With DFT-PBEsol, we obtain for α-Al2O3 (at 5 GPa) (remark: without LO-TO splitting) a top optical phonon of 758 cm⁻¹. When Al2O3 (corundum, R-3c) at ambient pressure is measured, the highest zone-centre phonon is 751 cm⁻¹ (ceramic, Raman backscattering).

With CHGNet 0.3.0 (machine-learned potential), we obtain for V2GdPbO5 (P4/mmm, #123) (remark: without LO-TO splitting) a top optical phonon of 359 cm⁻¹.

Calculations on MgGeNP (P3m1, #156) with MACE-MPA-0 (machine-learned potential) (remark: without LO-TO splitting) yield a top optical phonon of 636 cm⁻¹.

With PET-OMat-S (machine-learned potential), we obtain for MoCrN2 (P-3m1, #164) (remark: without LO-TO splitting) a top optical phonon of 602 cm⁻¹.

Calculations on α-BeCl2 (Ibam, #72) (-2% biaxial strain in the (100) plane) with r2SCAN+D3(BJ) (remark: without LO-TO splitting) yield a top optical phonon of 711 cm⁻¹.

Calculations on ZrSi4Ge5 (I-4m2, #119) with DFT-PBE (remark: without LO-TO splitting) yield a top optical phonon of 378 cm⁻¹.

Calculations on ordered K0.6Na0.4Br (I4/mmm, #139) with DFT-PBEsol (remark: without LO-TO splitting) yield a top optical phonon of 168 cm⁻¹.

Calculations on In2GaPAs2 (Cm) with SevenNet-l3i5 (machine-learned potential) (remark: without LO-TO splitting) yield a top optical phonon of 329 cm⁻¹.

With MACE-MPA-0 (machine-learned potential), we obtain for YScN2 (I41/amd, #141) (remark: without LO-TO splitting) a top optical phonon of 482 cm⁻¹.

With PET-MAD-S 1.6 (machine-learned potential), we obtain for K5Cl4I (P4/mmm) (remark: without LO-TO splitting) a top optical phonon of 198 cm⁻¹.

Calculations on AgBr (Fm-3m, #225) (on the lattice of AgCl) with DFT (LDA) (remark: without LO-TO splitting) yield a top optical phonon of 144 cm⁻¹. Experimentally, unstrained AgBr (Fm-3m) has a highest zone-centre phonon of 85 cm⁻¹ (25 K, far-infrared reflection).

With SevenNet-0 (machine-learned potential), we obtain for Zr2YLiO6 (Amm2, #38) (remark: without LO-TO splitting) a top optical phonon of 768 cm⁻¹.

Calculations on ordered Ge0.25Si0.75 (R3m, #160) (at 2 GPa) with PET-OMAD-S (machine-learned potential) (remark: without LO-TO splitting) yield a top optical phonon of 501 cm⁻¹. In the lab, Ge0.25Si0.75 (diamond-type random alloy, Fd-3m) shows a highest zone-centre phonon of 502 cm⁻¹ (film, 300 K, Raman scattering).

With WC, we obtain for Li2O (Fm-3m, #225) (+1.2% biaxial strain in the (110) plane) (remark: without LO-TO splitting) a top optical phonon of 526 cm⁻¹. Experimentally, unstrained Li2O (antifluorite, Fm-3m) has a highest zone-centre phonon of 520 cm⁻¹ (powder, Raman spectroscopy).

Calculations on willemite-II Si3N4 (+2% uniaxial strain along [111]) with PET-OMAD-S (machine-learned potential) (remark: without LO-TO splitting) yield a top optical phonon of 903 cm⁻¹. In experiments on unstrained Si3N4 (P63/m), the highest zone-centre phonon is 1047 cm⁻¹ (Raman).

Calculations on Mg4S2SeTe (P3m1, #156) with DFT-PBE (remark: without LO-TO splitting) yield a top optical phonon of 375 cm⁻¹.